Computed values

| Compound | Space group | System | Method | Result | expt. |
|---|---|---|---|---|---|
| tetragonal RuTa | - | +1% biaxial strain in the (100) plane | TM | volume 15.8 Å³/atom | unstrained RuTa (P4/mmm): volume 15.79 Å³/atom (diffraction) |
| Mg-La-Sn compound Mg2La3Sn | Cmmm, #65 | - | M06-SX | calculated band-gap energy 0.00 eV | - |